TiAl3-type VPd3 by BLYP (remark: not the ground state; doubtful) -> cell volume per atom 15.6 Å³/atom; vs expt.: volume = 14.34 Å³/atom (diffraction)